Simulation summary

Formula, Symmetry, Method, Remark, Result, experiment
trigonal Sc10Ge6C, P-31m, r²SCAN, -, mean imaginary dielectric constant ε₂ due to interband transitions at wavelengths of 800 to 2500 nm 23, -
tetragonal Y3Pd2, P4/mbm, r²SCAN, -, Drude plasma frequency 2.04 eV; rms electron group velocity at EF 2.47 ×10⁵ m/s; ρ0 × λ 32.3 ×10⁻¹⁶ Ω m²; lowest Drude plasma frequency 1.61 eV; maximum Drude plasma frequency 2.71 eV; resistivity–mean free path product along the best axis 19.3 ×10⁻¹⁶ Ω m², -
orthorhombic CuAu5Ga2, Pbam, r²SCAN, -, D(EF) 0.26 per eV per atom, -
Cu12As4S13, I-43m, r²SCAN, -, EF-referenced center of mass of the occupied S 3p partial DOS -4.04 eV, -
rhombohedral La4ZnAl2, R-3m, r²SCAN, -, "ε″ (interband, 0.5 eV) 57; ε″ (interband, 0.75 eV) 37; ε″ (interband, 1 eV) 35; ε″ (interband, 1.25 eV) 37; ε″ (interband, 1.5 eV) 27; ε″ (interband, 2 eV) 19", -
tetragonal Sc2AuGa, P4/mmm, r²SCAN, -, volume 19.2 A^3/atom, -
monoclinic Fr2K3H5, C2/m, r2SCAN+rVV10, -, density-of-states mass of conduction electrons 0.61 m0; effective density of states at the conduction band edge at 300 K 1.2e+19 cm^-3; gap to the next-higher conduction band 0.80 eV; mh* 1.6 m0; valence band DOS mass 1.9 m0; effective density of states for holes at T = 300 K 6.4e+19 cm^-3, -
rock-salt AgBr, Fm-3m, r2SCAN shifted to the HSE06 gap, -, n(0) 2.24; ε∞ 5.01; real part of the complex refractive index at 589 nm 2.34; direct optical absorption onset E_onset at 1 μm⁻¹ 3.77 eV; computed energy difference ΔE (absorption onset minus band gap) 1.74 eV; direct optical absorption onset E_onset at 10 μm⁻¹ 3.88 eV, "refractive index = 2.253 (at 589.3 nm), electronic permittivity = 4.68"
tetragonal Mg2IrAg2, I4/mmm, r²SCAN, -, Re(ε) at 633 nm -14; imaginary part of the dielectric function at 633 nm 13, -
tetragonal TiPd5Ge, P4/mmm, r²SCAN, -, D(EF) 0.30 per eV per atom, -
monoclinic K2TlCeBr6, P2_1/c, r2SCAN+U, -, computed minimum vertical gap between the valence and conduction bands 2.12 eV; computed electronic band gap Eg with SOC included 2.04 eV, -
monoclinic AgAu5Sb6, C2/m, r²SCAN, "metallic, and in good metals electrons carry most of the heat", ratio of bulk to shear moduli (K/G) 4.01; longitudinal sound velocity 3.23 km/s; vt 1.40 km/s; average speed of sound 1.58 km/s; θ_Debye 165 K; minimum lattice thermal conductivity κ_min 0.41 W m⁻¹ K⁻¹, -
MgSc5Se8, F-43m, r2SCAN+rVV10, -, average QTAIM charge of Mg 1.65 e; average QTAIM charge of Sc 1.78 e; average QTAIM charge of Se -1.32 e, -
BaZrBi2, R-3m, r2SCAN+rVV10, -, mean imaginary dielectric constant ε₂ due to interband transitions at wavelengths of 800 to 2500 nm 19, -
tetragonal NiRh4IrGa2, P4/mmm, r²SCAN, -, Drude plasma frequency 2.91 eV; rms electron group velocity at EF 2.67 ×10⁵ m/s; ρ0 × λ 18.3 ×10⁻¹⁶ Ω m²; lowest Drude plasma frequency 2.73 eV; maximum Drude plasma frequency 2.99 eV; resistivity–mean free path product along the best axis 16.1 ×10⁻¹⁶ Ω m², -
triclinic Li4Mn3Sb(PO4)4, P1, r2SCAN+U, -, net μ_spin (SOC) 4.00 μB per formula unit, -